First-principles data

Compound & Symmetry & Case & Method & Remark & Result & experiment \\
\hline
Hf3Co2RhSn3 & P-62m & - & r2SCAN & - & compression modulus 150 GPa & - \\
monoclinic NiSbO4 & #13 & - & r2SCAN+U & the magnetic order is undecided & highest magnetic moment on any atom 1.07 μ_B; J_s 0.00 T; energy by which FM order is favored over the best competing order 0.0 meV per magnetic atom & - \\
rhombohedral NiBr2 & #166 & - & PBE & - & calculated band gap 0.92 eV & band gap = 3.5 eV (single crystal, 100 K, photoconductivity) \\
trigonal KMg2NiH8 & #164 & - & r2SCAN & - & net magnetic moment μ 0.03 Bohr magnetons per atom & - \\
hexagonal LaCo3Ni2 & #191 & - & r2SCAN & - & ΔH_f -0.04 eV/atom & - \\
rhombohedral Sb2Te2Se & #166 & - & HSE06 & - & calculated smallest direct gap 0.16 eV & Sb2Te2Se (alloy, R-3m): band gap = 0.24 eV (300 K, infrared transmission) \\
SrYb2I6 & P-62m & - & HSE06 & - & calculated smallest direct gap 3.31 eV & - \\
hexagonal EuCuAs & #194 & - & r2SCAN+rVV10 & - & crystallographic density D_x 7.79 g/cm3; energy relative to the most stable decomposition products -68 meV/atom; cohesive energy 4.19 eV/atom; DOS(E_F) 0.35 per eV per atom & - \\
cubic NpIr3 & #221 & - & r2SCAN & - & crystallographic density D_x 20.44 g/cm3; energy relative to the most stable decomposition products 38 meV/atom; cohesive energy 6.95 eV/atom; DOS(E_F) 1.02 per eV per atom & - \\
Pb2InBr5 & I4/mcm & gap: HSE06, wavelength: 589, thickness: 500 & r2SCAN+rVV10 with independent particles and HSE06's gap, at 589 nm & - & refractive index n at 589 nm (below the direct band gap) 2.57; birefringence Δn at 589 nm for a photon energy below the direct gap 0.072 & - \\
cubic TlSb & #221 & - & LDA & - & ΔH_f 0.15 eV/atom & - \\
RbVF3 & Pm-3m & - & HSE06 & - & calculated band gap 4.19 eV & - \\
triclinic ScTi3S6 & #1 & - & PBE & - & crystallographic density D_x 3.40 g/cm3; energy relative to the most stable decomposition products 26 meV/atom; cohesive energy 5.37 eV/atom; DOS(E_F) 0.61 per eV per atom & - \\
calcium ferrite-type NaMn2O4 & - & - & r2SCAN+U & - & mean atomic volume 10.1 Å³/atom & - \\
orthorhombic ThPtAl2 & #63 & spin polarisation off & r2SCAN & - & ΔH_f -0.94 eV/atom & - \\
rhombohedral Y2Cu2CdTe5 & #160 & - & PBE & - & net magnetic moment μ 0.00 Bohr magnetons per atom & - \\
monoclinic CuNiF5 & #5 & - & r2SCAN+U & - & crystallographic density D_x 4.76 g/cm3 & - \\
TiCo2Si3 & P6/mmm & - & r2SCAN & - & ΔH_f -0.37 eV/atom & - \\
La2RhRuI2 & P-3m1 & - & vdW-DF-cx & - & crystallographic density D_x 6.58 g/cm3; energy relative to the most stable decomposition products 118 meV/atom; DOS(E_F) 0.80 per eV per atom & - \\
orthorhombic KAgPo & #62 & - & r2SCAN+rVV10 & - & crystallographic density D_x 6.47 g/cm3; cohesive energy 2.77 eV/atom & - \\
trigonal Ta3SI7 & #164 & - & r2SCAN+rVV10 & - & net magnetic moment μ 0.00 Bohr magnetons per atom & - \\
PO2Cl3 & P-1 & - & r2SCAN+D4 & - & calculated band gap 3.47 eV & - \\
trigonal AsOF & #144 & - & r2SCAN & - & calculated band gap 5.12 eV & - \\
hexagonal V2MnSb3 & #194 & - & r2SCAN & - & calculated band gap 0.00 eV & - \\